TaTi₃Si₄ (space group Pmmm) by LDA -> volume 14.2 Å³/atom
alpha-AlH₃, -1.6% biaxial strain in the (0001) plane by PW91 -> m_e* 0.31 m_0
pyrite-type MgF₂, at 20 GPa by HSE06 -> calculated smallest direct gap 10.49 eV [experiment: MgF2 (P42/mnm) at ambient pressure: band gap 12.2 eV]
ReIrCu₂N₆ (space group R3̄), at 4 GPa by PBEsol -> volume 10.0 Å³/atom
ZnSnN2 (space group P-6m2) by PBE+D3(BJ) -> DOS within ~0.2 eV of E_F 0.257 states/eV per atom, ⟨v_F⟩ 3.002 10⁵ m/s
BaTiO3 (space group Pm-3m), on the lattice of BaTaO3 by PBE -> VRH Poisson's ratio 0.207, polycrystalline longitudinal sound velocity 6.643 km s⁻¹, transverse acoustic velocity v_T in polycrystalline form 4.040 km s⁻¹, Debye temperature from elastic constants 552.2 K [experiment: unstrained BaTiO3 (P4mm): longitudinal speed of sound 5.5 km/s (sample density 5.6 g/cm3), transverse speed of sound 3.16 km/s (ceramic, poled, 90° cut to poling axis); unstrained BaTiO3 (tetragonal, P4mm): Poisson's ratio 0.332 (polycrystal, 293 K, isotropic average from single-crystal data)]
CuMn4AlSe8 (space group F-43m) by PET-OMat-S (machine-learned potential) -> B_0 66 GPa
Cs2PtC2 (space group P-3m1) by PBE (remark: doubtful) -> m_e* 0.35 m_0
CdZnSSe (space group P3m1), +1.5% biaxial strain in the (0001) plane by TASK -> hole conductivity effective mass (directional harmonic mean) 0.489 m_0
NaSn₃ (space group Pm3̄m), +2.4% uniaxial strain along [001] by LDA -> calculated E_gap 0.00 eV
MgHgZnTe₃ (space group C222₁) by PBEsol -> volume 31.9 Å³/atom
MnAgAl₂ (space group P4/mmm) by MACE-MPA-0 (machine-learned potential) -> B_0 111 GPa
RbKNb₂O₆ (space group P4/mmm) by PBEsol -> softest optical mode frequency at q = 0 (negative if unstable) -224.2 cm-1
KCr₇O₁₂ (space group R3̄) by r²SCAN -> highest spin magnetic moment among all atomic sites 3.010 μ_B
Pb₃S₂Te (space group Cmmm) by PBE (remark: doubtful: it includes the strain energy of another functional's geometry) -> formation energy -0.40 eV atom⁻¹
ordered GaP₀.₂As₀.₈ (space group R3m), +1% biaxial strain in the (0001) plane by GFN1-xTB (tight binding) -> energy relative to the unstrained structure 1.735 meV per atom, average in-plane stress (σ_xx + σ_yy)/2 (tensile > 0) 1.171 GPa
InAlPAs (space group Pmm2) by PBE -> G_VRH 34.73 GPa, Young's modulus E in the Hill approximation 88.17 GPa
ordered Ge₀.₅Si₀.₅O₂ (space group Cmmm), at 3 GPa by r²SCAN -> m_e* 0.37 m_0
ReMoO6 (space group P4mm) by r²SCAN (remark: without LO-TO splitting) -> highest optical phonon frequency at Γ 947 cm-1
Ga₂Al₅As₇ (space group C2), -1.5% biaxial strain in the (100) plane by PBEsol -> a-axis lattice constant 12.87 Å, lattice constant b 5.595 Å, c 8.859 Å, density ρ 4.194 g/cm^3, mean distance to the closest neighbouring atom 2.444 Å, shortest Ga–neighbor distance in the first coordination shell 2.448 Å
demicheleite-(Cl) (BiSCl) by PBE+D3(BJ) -> a-axis lattice constant 7.779 Å, lattice constant b 3.987 Å, c 9.779 Å, density ρ 6.055 g/cm^3, mean distance to the closest neighbouring atom 2.730 Å [experiment: a = 7.75, b = 3.994, c = 9.976 Å (powder X-ray diffraction, on the paper's own axes), density 6.04 g/cm³ (298 K, X-ray)]
TaRuNiCo (space group Pmmm) by PBEsol -> DOS within ~0.2 eV of E_F 0.902 states/eV per atom, ⟨v_F⟩ 2.913 10⁵ m/s, spin polarisation in the vicinity of the Fermi level -0.28 %, highest spin magnetic moment among all atomic sites 0.677 μ_B
TiTa (space group Cmmm), +3% biaxial strain in the (001) plane by PBE -> volume 18.1 Å³/atom
CoNiCu (space group P3m1), +1.5% biaxial strain in the (10-10) plane, other dimensions held by LDA -> DOS within ~0.2 eV of E_F 1.074 states/eV per atom, ⟨v_F⟩ 2.932 10⁵ m/s, spin polarisation in the vicinity of the Fermi level -64.86 %, highest spin magnetic moment among all atomic sites 1.471 μ_B, energy relative to the unstrained structure 7.373 meV per atom, average in-plane stress (σ_xx + σ_yy)/2 (tensile > 0) 7.373 GPa
AgZr₂ (space group Fd3̄m) by WC -> calculated E_gap 0.00 eV
ordered Si₀.₅Ge₀.₁₂₅Sn₀.₃₇₅ (space group Cmm2) by revTPSS -> formation energy 0.14 eV atom⁻¹
Ga₃SbN₄ (space group P4̄3m), on the lattice of Ga3AlN4 by RPBE -> DOS within ~0.2 eV of E_F 0.357 states/eV per atom
klockmannite CuSe (space group P6₃/mmc) by revPBE -> volume 21.6 Å³/atom [experiment: volume 19.31 Å³/atom (diffraction)]
Pb₃Zr₂TiO₉ (space group Amm2) by PBE+U -> volume 14.3 Å³/atom
Ag₂AuSn (space group F4̄3m) by PBEsol -> formation energy -0.06 eV atom⁻¹
Ba2BiTaO6 (space group R-3) by PBE -> formation energy -2.57 eV atom⁻¹
Sr2SnNbO6 (space group Pmm2) by PW91 -> formation energy -2.60 eV atom⁻¹